DFT results

With HSE, we obtain for monoclinic ordered LiCl₀.₇₅Br₀.₂₅ in C2/m, No. 12 (+3% in-plane biaxial strain, (001)-oriented (pseudocubic {311})) a calculated widest DOS gap near the Fermi level EF of 6.766 eV and a calculated ε(lowest unoccupied) − ε(highest occupied) of 6.766 eV.

With r²SCAN, we obtain for antimony incorporated on the tellurium sublattice (Sb_Te) (site 3 of 5) in monoclinic Mg₂BeCd₂Te₅ in Cm, No. 8 (1 in every 15 substituted) a calculated widest DOS gap near the Fermi level EF of 1.790 eV and a calculated ε(lowest unoccupied) − ε(highest occupied) of 0.000 eV.

With GGA-PBE, we obtain for cubic Mg₁₆O₁₅N in Im-3m, No. 229 a calculated widest DOS gap near the Fermi level EF of 3.994 eV and a calculated ε(lowest unoccupied) − ε(highest occupied) of 0.000 eV.

In the lab, undoped Sn2S3 (Pnma) shows a band gap of 1.1 eV (single crystal, 300 K, indirect, XPS and IPES). With LDA, we obtain for bismuth incorporated on the tin sublattice (Bi_Sn) (site 1 of 2) in ottemannite tin sesquisulfide in Pnma, No. 62 (6.25% Bi substitution) a calculated widest DOS gap near the Fermi level EF of 0.251 eV and a calculated ε(lowest unoccupied) − ε(highest occupied) of 0.000 eV.

With GGA-PBEsol, we obtain for phosphorus incorporated on the oxygen sublattice (P_O) (site 7 of 8) in monoclinic ordered Hf₀.₂₅Zr₀.₂₅Ti₀.₅O₂ in Pm, No. 6 (1 in every 16 substituted) (remark: doubtful) a calculated widest DOS gap near the Fermi level EF of 0.876 eV.

Calculations on a neutral Te vacancy (site 1 of 5) in Bi2Sb2STe5 in Cm (30-atom cell) with HSE06@PBE yield a calculated widest DOS gap near the Fermi level EF of 0.469 eV and a calculated ε(lowest unoccupied) − ε(highest occupied) of 0.469 eV.

With GGA-PBEsol, we obtain for gold incorporated on the zinc sublattice (Au_Zn) (site 2 of 2) in trigonal Cd₄Zn₂SSe₅ in P3m1, No. 156 (1 in every 6 substituted) a calculated widest DOS gap near the Fermi level EF of 0.333 eV and a calculated ε(lowest unoccupied) − ε(highest occupied) of 0.000 eV.

With optB86b-vdW, we obtain for trigonal ordered GaTe₀.₇₅S₀.₂₅ in P3m1, No. 156 a calculated widest DOS gap near the Fermi level EF of 0.403 eV and a calculated ε(lowest unoccupied) − ε(highest occupied) of 0.403 eV.

With GGA-PBEsol, we obtain for trigonal ordered CuIn₀.₂₅Ga₀.₇₅O₂ in P-3m1, No. 164 a calculated widest DOS gap near the Fermi level EF of 0.575 eV and a calculated ε(lowest unoccupied) − ε(highest occupied) of 0.575 eV.

As measured, SnO2 (P42/mnm) has a band gap of 3.6 eV (n-type). Calculations on a neutral O interstitial in rutile SnO2 in P42/mnm (24-atom cell) with HSE06@PBE yield a calculated widest DOS gap near the Fermi level EF of 2.382 eV and a calculated ε(lowest unoccupied) − ε(highest occupied) of 2.382 eV.

Calculations on the neutral selenium vacancy (V_Se) (3-fold site) in a sheet of Sb₂Se₂Te (biaxial strain ε∥ = +1.5%, cell size 35 atoms) with revPBE yield a calculated widest DOS gap near the Fermi level EF of 0.540 eV and a calculated ε(lowest unoccupied) − ε(highest occupied) of 0.171 eV.

Calculations on orthorhombic ordered W₀.₂₅Mo₀.₇₅S₂ in Pmm2, No. 25 with r2SCAN+D3(BJ)-ATM+SOC yield a calculated widest DOS gap near the Fermi level EF of 0.860 eV and a calculated ε(lowest unoccupied) − ε(highest occupied) of 0.860 eV.

Calculations on magnesium incorporated on the lithium sublattice (Mg_Li) (site 2 of 2) in monoclinic ordered Li₂Ge₀.₅Si₀.₅S₃ in Cm, No. 8 (1 in every 12 substituted) with HSE06@PBE yield a calculated widest DOS gap near the Fermi level EF of 1.975 eV, a calculated ε(lowest unoccupied) − ε(highest occupied) of 0.774 eV, a total spin moment per cell of 0.995 Bohr magnetons and a maximum local spin moment of 0.154 Bohr magnetons.

Experimentally, undoped ZnTe (phase not stated) has a band gap of 2.26 eV (300 K, direct; zincblende and wurtzite not distinguished). Calculations on Li substituting for Zn in ZnTe in I-4m2 (under +1.5% of biaxial strain in the (001) plane, 12.5% Li) with GGA-PBEsol yield a calculated widest DOS gap near the Fermi level EF of 1.184 eV and a calculated ε(lowest unoccupied) − ε(highest occupied) of 0.000 eV.

With GGA-PBEsol, we obtain for N substituting for O (6-fold site) in Sr2ZrSnO6 in I4/m (8.33% N) a calculated widest DOS gap near the Fermi level EF of 3.119 eV.

When undoped YNbO4 (monoclinic fergusonite, C2/c) is measured, the band gap is 4.55 eV (powder, UV-vis diffuse reflectance). With HSE06@PBE, we obtain for a neutral Y vacancy in YNbO4 in P2/c (24-atom cell) a calculated widest DOS gap near the Fermi level EF of 2.886 eV, a calculated ε(lowest unoccupied) − ε(highest occupied) of 0.609 eV, a total spin moment per cell of 3 Bohr magnetons and a maximum local spin moment of 0.322 Bohr magnetons.

With GFN1-xTB (tight binding), we obtain for a neutral S vacancy (site 3 of 4) in WMo3S4Se4 in Cm (24-atom cell) (remark: doubtful: it relaxed to a cell whose proportions differ from the given one's by over 8%) a calculated widest DOS gap near the Fermi level EF of 0.455 eV and a calculated ε(lowest unoccupied) − ε(highest occupied) of 0.455 eV.

With GGA-PBE, we obtain for fluorine incorporated on the oxygen sublattice (F_O) (next to 2 Nb) in monoclinic TaNbO₅ in P2/m, No. 10 (1 in every 20 substituted) a calculated widest DOS gap near the Fermi level EF of 1.962 eV and a calculated ε(lowest unoccupied) − ε(highest occupied) of 0.000 eV.

Calculations on half-Heusler ScPtSb with HSE yield a calculated widest DOS gap near the Fermi level EF of 0.960 eV and a calculated ε(lowest unoccupied) − ε(highest occupied) of 0.960 eV.

Calculations on cobalt incorporated on the aluminum sublattice (Co_Al) in spinel HgAl₂S₄ (25% Co substitution) with r2SCAN0 yield a calculated widest DOS gap near the Fermi level EF of 2.591 eV and a calculated ε(lowest unoccupied) − ε(highest occupied) of 2.591 eV.

With B3LYP, we obtain for tin incorporated on the antimony sublattice (Sn_Sb) in cubic ordered InSb₀.₂₅As₀.₇₅ in P-43m, No. 215 (1 in every 4 substituted) (remark: doubtful: the k-mesh, or the interpolation on it, may be too coarse) a calculated widest DOS gap near the Fermi level EF of 0.543 eV, a calculated ε(lowest unoccupied) − ε(highest occupied) of 0.543 eV, a total spin moment per cell of 3 Bohr magnetons and a maximum local spin moment of 0.386 Bohr magnetons.

Calculations on layered perovskite Rb₂MgF₄ with HSE06@PBE yield a calculated widest DOS gap near the Fermi level EF of 8.705 eV and a calculated ε(lowest unoccupied) − ε(highest occupied) of 8.705 eV.

In experiments on MgCr2O4 (Fd-3m), the band gap is 2.98 eV (nanostructure). With B3LYP, we obtain for the neutral oxygen vacancy (V_O) in tetragonal magnesium chromite in I4₁/amd, No. 141 (28-site supercell) a calculated widest DOS gap near the Fermi level EF of 3.219 eV, a calculated ε(lowest unoccupied) − ε(highest occupied) of 3.219 eV, a total spin moment per cell of 0.000 Bohr magnetons and a maximum local spin moment of 2.507 Bohr magnetons.

With GGA-PBE, we obtain for In substituting for Sn in a sheet of SnSb2Te4 (1 in 4) a calculated widest DOS gap near the Fermi level EF of 0.327 eV and a calculated ε(lowest unoccupied) − ε(highest occupied) of 0.000 eV.

Experimentally, undoped HfO2 (monoclinic, P21/c) has a band gap of 5.7 eV. With HSE06@PBE, we obtain for nitrogen incorporated on the oxygen sublattice (N_O) (4-fold site) in baddeleyite-type hafnia (1 in every 16 substituted) a calculated widest DOS gap near the Fermi level EF of 3.401 eV, a calculated ε(lowest unoccupied) − ε(highest occupied) of 1.911 eV, a total spin moment per cell of 1 Bohr magnetons and a maximum local spin moment of 0.231 Bohr magnetons.

Calculations on a neutral germanium-on-silicon antisite defect (Ge_Si) (4-fold site) in rhombohedral ordered Ge₁.₅Si₁.₅N₄ in R-3m, No. 166 (28-site supercell) with PBE0@PBE yield a calculated widest DOS gap near the Fermi level EF of 3.705 eV and a calculated ε(lowest unoccupied) − ε(highest occupied) of 3.705 eV.

Calculations on monoclinic ordered Hf₀.₆Zr₀.₄S₁.₈Se₀.₂ in Cm, No. 8 with rVV10 yield a calculated widest DOS gap near the Fermi level EF of 0.719 eV and a calculated ε(lowest unoccupied) − ε(highest occupied) of 0.719 eV.

With WC, we obtain for Nb substituting for Mo in WMoO6 in Amm2 (1 in 4) a calculated widest DOS gap near the Fermi level EF of 1.270 eV and a calculated ε(lowest unoccupied) − ε(highest occupied) of 0.000 eV.

When undoped Ta2O5 (phase not stated) is measured, the band gap is 3.9 eV. With B3LYP, we obtain for the neutral oxygen vacancy (V_O) (site 3 of 3) in orthorhombic tantala in Pbam, No. 55 (28-site supercell) a calculated widest DOS gap near the Fermi level EF of 2.511 eV and a calculated ε(lowest unoccupied) − ε(highest occupied) of 2.414 eV.

Calculations on trigonal ordered MgS₀.₅Te₀.₅ in P3m1, No. 156 with HSE yield a calculated widest DOS gap near the Fermi level EF of 2.431 eV and a calculated ε(lowest unoccupied) − ε(highest occupied) of 2.431 eV.

With GGA-PBE, we obtain for GeSiO4 in I-4 (under +2.25% of biaxial strain in the (001) plane) a calculated widest DOS gap near the Fermi level EF of 4.566 eV and a calculated ε(lowest unoccupied) − ε(highest occupied) of 4.566 eV.

Measurements on WSSe (R3m) find an optical gap of 1.84 eV (film, 1 layer, photoluminescence band centre). With PBE0@PBE, we obtain for rhombohedral WSSe in R3m, No. 160 a calculated widest DOS gap near the Fermi level EF of 1.906 eV and a calculated ε(lowest unoccupied) − ε(highest occupied) of 1.906 eV.